Calculated properties

When Pd5Si3 (Amm2) is calculated with r2SCAN, from the Fermi surface, the mean plasma frequency is 4.51 eV. When ZrMnCo4Ga2 (R-3m) is calculated with r2SCAN meta-GGA, the density is 8.60 g/cm³, the energy above competing phases is 40 meV/atom, the cohesive energy is 4.48 eV/atom and the states at Fermi level is 0.42 per eV per atom. We ran r2SCAN+U on Ag2Ni4MnFePd2(PO4)6 (C2) (remark: the magnetic order is undecided) and found that its largest atomic moment is 4.29 μB, its magnetisation is 0.03 T and its lead of parallel spins over the best other order is -1.8 meV per magnetic atom. When CaCrO4 (I41/amd) is calculated with PBEsol, on the structure from r2SCAN+U, the electronic permittivity in PBEsol is 3.64. When RbCrN2 (Fd-3m) is calculated with GGA-PBEsol, the volume is 16.3 Å³ per atom. We ran r2SCAN meta-GGA on Sc2MoC2Se (P-3m1) and found that its formation energy is -0.90 eV per atom. We ran r2SCAN meta-GGA on the (0 0 1) surface of Fr2Si4O9 (C2/m) and found that its ionization potential is 5.06 eV. We ran GGA-PBEsol on Tc4Os4CN (P-6m2) and found that its net magnetic moment is 0.00 μB per atom. When CoNi4Be8 (P2/m) is calculated with r2SCAN meta-GGA, the bulk modulus is 178 GPa. We ran r2SCAN+rVV10 on strontium cyanamide (Pnma) and found that its net magnetic moment is 0.00 μB per atom. We ran r2SCAN+rVV10 on Cs4In4O7 (C2) and found that its bulk modulus is 51 GPa. We ran r2SCANh on LaAsS3 (Pna21) and found that its net magnetic moment is 0.00 μB per atom. When zinc-blende indium phosphide (F-43m) (bands: hse06, direction: fastest, kelvin: 300, field: 100, length: 50, mass: 0.067) is calculated with ensemble Monte Carlo (on r2SCAN's valleys corrected by HSE06, with an input set by hand) (remark: with an input chosen by hand), the maximum drift velocity of electrons is 2.76 10⁷ cm/s, the field at which electrons reach 90% of their maximum velocity is 7.1 kV/cm, the field at the electrons' peak velocity is 9.7 kV/cm, the fall of the electrons' velocity between the field of its maximum and twice that field is 43 %, the drift velocity of electrons at 100 kV/cm is 0.94 10⁷ cm/s and the mean energy of electrons at 100 kV/cm is 0.891 eV. When Pb4Zr3GeO12 (R3m) is calculated with HSE06 hybrid DFT, the electronic permittivity is 5.26, the lowest optical vibration at Γ is -27 cm⁻¹ and the highest vibration at Γ, with the longitudinal shift is 823 cm⁻¹. We ran r2SCAN+rVV10 on delta-germanium disulfide (I4_1/acd) and found that its volume is 23.9 Å³ per atom. In experiments on GeS2 (I-42d), the volume is 22.88 Å³/atom (diffraction). We ran r2SCAN meta-GGA on the (3 1 -1) surface of K2PrSbS4 (C2) and found that its surface energy is 0.38 J/m². When TaGe2 (P6222) is calculated with GGA-PBEsol, the calculated band gap is 0.00 eV. As measured, it has a band gap of 0 eV (C40, a metal, no gap). When Ba3Lu2YInO9 (R3) is calculated with r2SCAN meta-GGA, the formation energy is -3.18 eV per atom. We ran rev-vdW-DF2 on W2Si3P6Se (P3m1) and found that its calculated band gap is 0.66 eV. When the (10-10) surface of Au2Bi3 (P6_3/mmc) is calculated with r2SCAN+rVV10, the surface energy is 0.63 J/m². When In2Ga3O6N (Pmma) is calculated with r2SCAN meta-GGA, the formation energy is -1.73 eV per atom. When ordered Mg0.5Cd0.5In (F-43m) is calculated with r2SCAN+rVV10, the density is 6.45 g/cm³, the energy above competing phases is 113 meV/atom, the cohesive energy is 2.07 eV/atom and the states at Fermi level is 0.39 per eV per atom. We ran r2SCAN meta-GGA on SnN2 (Pa-3) and found that its depth of absorption at 30.4 nm by TDDFT is 14.4 nm, its depth of absorption at 58.4 nm by TDDFT is 10.1 nm, its reflectance at 30.4 nm by TDDFT is 1.06 % and its reflectance at 58.4 nm by TDDFT is 16.1 %. We ran strained cells' levels (r2SCAN, without spin-orbit coupling) on Pb7Bi4Te11Se2 (P-1) (temperature: 600, bands: hse06, carriers: electrons, doping: 19) and found that its electrons' deformation potential is 2.0 eV. When the (2 1 1) surface of NiAl2 (Fm-3m) (no spin) is calculated with r2SCAN meta-GGA, the surface energy is 1.48 J/m². We ran r2SCAN+rVV10 on arsenic trisulfide (P2_1) and found that its volume is 25.0 Å³ per atom. Measurements on As2S3 (P21/c) find a volume of 23.14 Å³/atom (diffraction). When BaSnIr2O6 (P6_3/m) is calculated with HSE06 hybrid DFT, the calculated band gap is 2.99 eV. We ran strained cells' stresses (r2SCAN+rVV10) on Ti3Nb3SbTe13 (R3m) (temperature: 600, bands: hse06, carriers: holes, doping: 21) and found that its longitudinal modulus, as AMSET was given it is 178 GPa. We ran r2SCAN meta-GGA on Ti2O2N (C2/c) and found that its width of the clear window above the lowest plasmon is 0.00 eV, its width of the hyperbolic range of photon energy is 0.00 eV, its chroma C* is 14, its lightness L* is 53, its redness a* is 14 and its yellowness b* is -4. We ran DFT-LDA on TiMo4N3 (I4/mmm) and found that its shear modulus is 143 GPa and its Young's modulus is 376 GPa. When the (1 1 0) surface of CaMg2(CO3)3 (Cc) is calculated with r2SCAN meta-GGA, the surface energy is 0.83 J/m². When NaLuF4 (Pnma) is calculated with HSE06 hybrid DFT, the calculated band gap is 9.61 eV.